Simulation summary

the tetragonal TiCuAl2(110) surface [P4/mmm] (4.0 Å thick film) was studied in GGA-PBE (remark: doubtful: it includes the strain energy of another functional's geometry), where its γ_surf equals 1.39 J/m^2.

Within GGA-PBE, C54 titanium disilicide [Fddd] is found to have an enthalpy of formation of -0.53 eV/atom. Measurements on it find a formation enthalpy of -170.9 kJ/mol (powder, high-temperature calorimetry).

the trigonal PtNiSi(11-20) surface [P3m1] (3.9 Å thick film) was studied in RPBE, where its near-Fermi-level density of states (DOS, window half-width ≈ 0.2 eV) equals 0.601 states/eV per atom.

Within DFT-LDA, normal spinel magnesium indium oxide is found to have a theoretical energy band gap of 2.05 eV.

orthorhombic calcium manganite was studied in LAK (remark: not the ground state), where its total magnetic moment per atom equals 0.60 Bohr magnetons per atom.

Within GGA-PBE, the (11-20) surface of ZnGeN2 [R3m] (8.1 Å film) is found to have a γ_surf of 1.09 J/m^2.

Within GGA-PBE, a neutral Ga(i) center in rhombohedral InGaAl2O6 [R3] (relative to the pure elements, supercell of 40 atoms) is found to have a formation energy E_f of 6.83 eV.

tetragonal InMn2AlGe2 [P4mm] was studied in PET-OMat-S (machine-learned potential), where its K0 equals 88 GPa.